Simulation summary

r²SCAN run on Hg2SSe [P63mc] finished: atomic volume = 28.0 A^3/atom
BKS (force field) run on SiO2 [P6222] finished: atomic volume = 13.8 A^3/atom [measured: volume 13.23 Å³/atom (diffraction)]
GFN1-xTB (tight binding) run on 1T-PtS2 [P-3m1] (remark: doubtful: it relaxed to a cell whose proportions differ from the given one's by over 8%) finished: lowest Γ-point phonon frequency excluding acoustic modes (imaginary reported as negative) = -248.5 cm^-1
r²SCAN run on vanadium antimonide V3Sb2 [R-3m], +2% equibiaxial strain in (0001) finished: unit-cell edge length a = 5.601 Å, unit-cell parameter c = 20.24 Å, theoretical density = 7.181 g/cm^3, mean nearest-neighbour distance = 2.670 Å, shortest V–X distance (X in the first shell) = 2.600 Å, d_max from V to its first coordination shell = 3.001 Å [measured: unstrained V3Sb2 (Fe3Sn2 type, R-3m): density 7.27 g/cm³ (X-ray density, X-ray diffraction); unstrained V3Sb2 (R-3m): a = 5.544, c = 20.353 Å (295 K, powder XRD)]
PBE+D3(BJ) run on BiSbSTe2 [R3m] finished: shear modulus (VRH average) = 23.95 GPa, E_VRH = 59.51 GPa, C11 = 85.68 GPa, C12 = 21.81 GPa, C13 = 25.32 GPa
r²SCAN run on ThCN [C2/m], +2% equibiaxial strain in (100) finished: strain-induced change in total energy = 5.152 meV atom⁻¹, average of the two in-plane principal stresses (tension taken as positive) = 2.329 GPa
LDA run on Si7C [P3m1] (remark: doubtful: it includes the strain energy of another functional's geometry) finished: enthalpy of formation = 0.25 eV per atom
PET-OMAD-S (machine-learned potential) run on ordered Hf0.5Zr0.5O2 [I-4m2] finished: relative energy vs. the C2/m ordering with 25% heteroatomic pairs = -0.701 meV atom⁻¹
LDA run on Sr2HfRuO6 [P4/mbm], -2% biaxial strain in the (001) plane finished: calculated VBM–CBM gap = 0.00 eV
PBE run on zinc nickel oxide ZnNiO2 [R-3m] finished: total magnetic moment per atom = 0.50 μ_B/atom
PBEsol run on Mn2CdGeO6 [P-3m1] finished: atomic volume = 11.1 A^3/atom
SevenNet-0 (machine-learned potential) run on Pb2ZrNbO6 [P4/mmm], -1% biaxial strain in the (001) plane finished: atomic volume = 14.2 A^3/atom
SCAN run on hexagonal NiMg2, biaxially strained by +1.5% in the (10-10) plane, cell otherwise fixed finished: N(E) within ~0.4 eV of EF = 0.487 states/eV per atom
PBEsol run on cubic ZrO2 [Fm-3m], at 3 GPa finished: effective mass of electrons = 0.75 m_e
PBEsol run on indium aluminum gallium phosphide In3AlGa2P6 [P31m], +2% equibiaxial strain in (0001) finished: hole effective mass (harmonic mean over directions) = 0.215 m_e, strain-induced change in total energy = 8.765 meV atom⁻¹, average of the two in-plane principal stresses (tension taken as positive) = 2.982 GPa
PBEsol run on Mn2OTe [Pmm2] finished: theoretical density = 6.203 g/cm^3, mean nearest-neighbour distance = 2.120 Å, unit-cell edge length a = 3.722 Å, b-axis length = 3.724 Å, unit-cell parameter c = 4.895 Å, average nearest-neighbor distance at the 4-coordinate Te site = 2.656 Å
PBEsol run on lutetium silver sulfide LuAgS2 [I41/amd], +0.8% equibiaxial strain in (100) finished: effective mass of electrons = 0.25 m_e
PBE run on ordered W0.5Mo0.5N [P-6m2] finished: atomic volume = 10.2 A^3/atom
MACE-MPA-0 (machine-learned potential) run on BiCd2AsTe6 [P31m] finished: enthalpy of formation = -0.11 eV per atom
PBE run on tetragonal RuSrO3 [I4/mcm], under uniaxial strain of +1% in the [110] direction finished: total magnetic moment per atom = 0.38 μ_B/atom [measured: unstrained RuSrO3 (perovskite): saturation moment per atom 0.32 μB (approximate, ground state)]
SevenNet-l3i5 (machine-learned potential) run on Laves phase Bi2K finished: enthalpy of formation = -0.31 eV per atom
PBE run on intermetallic Au4CoIn2Sn [Pmm2] finished: N(E) within ~0.2 eV of EF = 0.843 states/eV per atom, spin polarisation in the vicinity of the Fermi level = -62.48 %, maximum local spin moment = 1.989 μB
r2SCAN+rVV10 run on tantalum cobalt nickel silicide TaCoNiSi2 [I-4m2] finished: enthalpy of formation = -0.47 eV per atom
rev-vdW-DF2 run on GeBi2Sb2Te7 [P-3m1], +3% biaxial strain in the (0001) plane, other dimensions held finished: average of the two in-plane principal stresses (tension taken as positive) = 2.380 GPa
LDA run on WNbSe2Te2 [P3m1], -1.5% equibiaxial strain in (0001) finished: N(E) within ~0.2 eV of EF = 0.609 states/eV per atom
PBE run on PbSb2O6 [R3] finished: Debye temperature from elastic wave velocities = 238.3 K
r²SCAN run on ordered CdSe0.5Te0.5 [P4/mmm], with the lattice vectors of Sn2SeTe finished: calculated VBM–CBM gap = 0.00 eV
PBE run on BiRuO3 [R3c], -0.75% uniaxial strain along [0001] finished: unit-cell edge length a = 5.805 Å, unit-cell parameter c = 12.64 Å, theoretical density = 9.667 g/cm^3, mean nearest-neighbour distance = 2.128 Å, shortest O–X distance (X in the first shell) = 2.065 Å, d_max from O to its first coordination shell = 2.079 Å
PBEsol run on scandium indium nitride Sc5InN6 [C2/m] finished: unit-cell edge length a = 10.54 Å, b-axis length = 3.192 Å, unit-cell parameter c = 9.018 Å, theoretical density = 5.130 g/cm^3, mean nearest-neighbour distance = 2.218 Å, angle between the a and c axes of the conventional cell = 115.3 °
PBE run on Al2B2N3Sb [Amm2], under an applied pressure of 8 GPa finished: unit-cell edge length a = 2.892 Å, b-axis length = 7.532 Å, unit-cell parameter c = 9.703 Å, theoretical density = 3.762 g/cm^3, mean nearest-neighbour distance = 1.644 Å, shortest Sb–X distance (X in the first shell) = 2.367 Å
MACE-MPA-0 (machine-learned potential) run on GaSb-I, uniaxial ε_[110] = +3%, ε⊥ = 0 finished: lowest Γ-point phonon frequency excluding acoustic modes (imaginary reported as negative) = 189.3 cm^-1
r²SCAN run on Li2CuF4 [P21/c] finished: atomic volume = 9.5 A^3/atom